When unstrained Si3N4 (cubic spinel, Fd-3m) is measured, the band gap is 4.8 eV (powder, soft X-ray absorption and emission spectroscopy). Within LDA, γ-Si$_3$N$_4$ (ε = +2.4% along [001], all other strain components zero) is found to have a theoretical smallest direct gap of 3.134 eV.
TiZr$_2$SSe$_5$ (space group #8) (at a pressure of 1 GPa) was studied in r2SCAN+D3(BJ), where its theoretical smallest direct gap equals 0.414 eV.
SnZnCd (space group #186) was studied in PET-MAD-S 1.6 (machine-learned potential), where its volume equals 22.3 Å³/atom.
In experiments on unstrained CdTe (F-43m), the volume is 34.01 Å³/atom (diffraction). zinc-blende CdTe (space group F-43m) (-1.6% uniaxial strain along [110]) was studied in PBEsol+D3, where its volume equals 33.5 Å³/atom.
Within LDA, Be2SSe (space group I-42d) (at 5 GPa) is found to have a theoretical band gap of 2.42 eV.
WCa$_2$SeO$_8$ (space group #82) was studied in PBEsol, where its electron effective mass equals 1.11 m_e.
Co$_2$W (space group #63) was studied in HSE06, where its formation energy equals 0.59 eV/atom.
In experiments on unstrained Sc2O3 (Ia-3), the band gap is 5.7 eV. Within r2SCAN, B-type Sc$_2$O$_3$ (space group #12) (uniaxial strain ε = +0.75% along [001]) is found to have a theoretical band gap of 4.04 eV.
Within PET-MAD-S 1.6 (machine-learned potential), TiNa$_2$Rb$_2$Se$_4$ (space group #21) is found to have a highest zone-centre vibration of the computed cell of 340.2 cm⁻¹.
MnSiO$_3$ (space group #148) (under biaxial strain of +1.6% in the (0001) plane) was studied in PBEsol+U, where its magnetic moment equals 0.00 μB/atom.
Within r2SCAN, Al$_2$Ag$_2$La (space group #139) ((110) biaxial strain, ε$_∥$ = +1.5%, ε$_⊥$ = 0) is found to have a density of states within about 0.2 eV of the Fermi level of 0.582 states/eV per atom, an energy relative to the unstrained cell of 5.337 meV/atom and a mean in-plane stress, positive in tension of 2.511 GPa.
Within r2SCAN+rVV10, TiNb2Si2 (space group P4/mbm) is found to have a density of states within about 0.2 eV of the Fermi level of 0.246 states/eV per atom.
TaAg$_3$Se$_4$ (space group #215) was studied in optB88-vdW, where its electron effective mass equals 0.42 m_e.
Nb$_2$Hf$_2$TiTaSi$_4$ (space group #10) was studied in HSE06, where its theoretical band gap equals 0.00 eV.
K4SiGeP4 (space group I222) (+1% uniaxial strain along [001]) was studied in r2SCAN, where its volume equals 28.0 Å³/atom.
Within r2SCAN+D3(BJ), Ca$_4$AsSe$_2$Cl (space group #139) (remark: doubtful) is found to have an electron effective mass of 0.41 m_e.
Experiment gives unstrained GeO2 (P42/mnm) a volume of 9.26 Å³/atom (diffraction). Within r2SCAN+D3(BJ)-ATM, alpha-cristobalite GeO$_2$ (space group #92) (under biaxial strain of +3% in the (110) plane) is found to have a volume of 14.9 Å³/atom.
Measurements on unstrained Li2O (Fm-3m) find an optical gap of 6.6 eV (optical absorption). Within HSE06, Li$_2$O (space group #225) (ε = +1% along [001], all other strain components zero) is found to have a theoretical band gap of 6.56 eV.
Hg$_3$S$_2$Te (space group #160) was studied in PBEsol (remark: without LO-TO splitting), where its highest zone-center phonon equals 266 cm-1.
BaSr (space group P-6m2) was studied in r2SCAN, where its volume equals 61.2 Å³/atom.
Within r2SCAN, Ag$_2$GeSe$_2$Te (space group #36) is found to have a formation energy of -0.18 eV/atom.
Hg2Zn3S2Te3 (space group R3m) was studied in PET-OMAD-S (machine-learned potential), where its formation energy equals -0.33 eV/atom.
Within r2SCAN, W$_2$GaCuO$_6$ (space group #146) is found to have a lowest optical phonon at the zone centre (negative if imaginary) of -231.1 cm⁻¹.
Within PBEsol, In2Ge2Ga2Te3Se3 (space group Amm2) (remark: doubtful: the cell and its end members may not have kept one structure) is found to have an energy of mixing from InGeGaTe3 and InGeGaSe3 in the I4mm structure of 15.97 meV/atom.